[rev-vdW-DF2] HgB2CSn (Pmn21): average DOS within approximately ±0.2 eV of the Fermi level = 0.300 states/eV per atom
[GGA-PBE] orthorhombic perovskite barium lead oxide: theoretical density = 7.936 g/cc, ⟨dNN⟩ = 2.306 Å, lattice parameter along the a axis = 6.120 Å, b-axis lattice constant = 8.655 Å, c-axis length = 6.202 Å, Pb-site bond length averaged over the 6 nearest neighbours = 2.212 Å [expt.: a = 6.007, b = 8.476, c = 6.063 Å (diffraction, on the paper's own axes); BaPbO3 (perovskite, Pm-3m): density = 8.3 g/cm³]
[GGA-PBE] ordered NiAs0.5Sb0.5 (#187), uniaxially strained by -1.5% along [11-20]: average DOS within approximately ±0.2 eV of the Fermi level = 0.501 states/eV per atom, average vF = 5.963 10⁵ m/s, ΔE vs. the undeformed cell = 1.166 meV per atom, stress along the uniaxial loading direction (positive for tension) = -1.500 GPa
[GGA-PBEsol] VMoN2 (#25): E_f = -0.95 eV/atom
[GGA-PBEsol] inverse Heusler Mn2CoSi (#216): magnetic moment per atom = 0.75 μB per atom
[HSE06] ordered Cs0.5Li0.5Te (#194), P = 1.5 GPa: computed direct gap Eg,dir = 0.368 eV
[PET-OMAD-S (machine-learned potential)] Ga3Li (#221), -0.8% biaxial strain parallel to (111) (remark: without LO-TO splitting): highest phonon wavenumber at q = 0 (without LO–TO splitting) = 331 cm-1
[revTPSS] HfGeO4 (P-421m): harmonic average of the effective mass of holes over crystal directions = 1.844 mₑ
[GGA-PBE] ScAlGa2N4 (#160): E_f = -0.73 eV/atom
[r²SCAN] InGaAlN3 (#156) (remark: doubtful: it includes the strain energy of another functional's geometry): E_f = -0.69 eV/atom
[EAM (force field)] Pt2CuAl (#123) (remark: doubtful: it relaxed to a cell whose proportions differ from the given one's by over 8%): mean atomic volume = 14.0 Å^3/atom
[GGA-PBEsol] SrRuO3 (monostrontium ruthenate) (#74): mean atomic volume = 11.9 Å^3/atom [expt.: SrRuO3 (Pnma): volume = 12.08 Å³/atom (diffraction)]